First-principles data

r²SCAN+D3(BJ) run on SrGaAlSe4 [P4/nbm] finished: V/N = 26.4 Å³/atom
r²SCAN run on CsBa2F5 [I4/mmm] finished: V/N = 22.1 Å³/atom
r²SCAN run on SrMg3SnN4 [Cm], +1.5% biaxial strain in the (001) plane finished: lowest zone-center optical phonon frequency (negative if imaginary) = 60.48 1/cm
PET-MAD-S 1.6 (machine-learned potential) run on WInO4 [Cmmm] finished: V/N = 11.9 Å³/atom
PET-OMat-S (machine-learned potential) run on NiAs-type SnCu finished: V/N = 19.4 Å³/atom [lab value: volume = 19.33 Å³/atom (diffraction)]
r²SCAN run on MoIr3 [Pm-3m] finished: electron-phonon coupling strength λ = 0.509, average distance an electron travels between collisions at 300 K = 5.167 nm
r²SCAN run on Cs2ZnF4 [I4/mmm] finished: lowest zone-center optical phonon frequency (negative if imaginary) = 63.66 1/cm, orientationally averaged electronic relative permittivity εr,∞ = 2.425, directionally averaged long-wavelength refractive index = 1.557, birefringence (ne − no) = -0.009
PBEsol run on Ca3CdRu2Zn6 [R3m] finished: bulk modulus B0 = 86 GPa
vdW-DF-cx run on In4Al3As2Sb5 [R3m] (remark: doubtful: it includes the strain energy of another functional's geometry) finished: formation enthalpy = -0.12 eV per atom
HSE06 run on YAg5Sb [P4/mmm] (remark: doubtful: it relaxed to a cell whose proportions differ from the given one's by over 8%) finished: formation enthalpy = 0.01 eV per atom
LDA run on beta-Ga2O3 finished: calculated smallest valence-to-conduction band gap at the same k-point = 2.484 eV [lab value: smallest direct gap = 4.9 eV (β, ARPES)]
HSE06 run on BaTa2As2O11 [R-3m], (11-20)-plane biaxial strain: +2.4%, cell clamped out of plane finished: calculated E_gap = 4.29 eV
PBE0 run on Ca2Zn3S4Se [I-4m2] finished: calculated E_gap = 3.75 eV
r²SCAN run on Ba2PdLi [R3m] finished: ρ = 4.149 g/cc, mean nearest-neighbour distance = 3.039 Å, a-axis length = 4.608 Å, c lattice constant = 25.34 Å, average of the 3 shortest interatomic distances from the Pd site = 2.660 Å
GAM run on HfPd2Zn [P63/mmc] finished: formation enthalpy = -0.35 eV per atom
r²SCAN run on Sc3GeSe2 [Immm], +1.5% uniaxial strain parallel to [100] finished: electronic density of states near the Fermi level (within about 0.2 eV) = 0.334 states/eV per atom, E(ε) − E(0) = 1.805 meV atom⁻¹, uniaxial stress (+ tensile, − compressive) = 1.833 GPa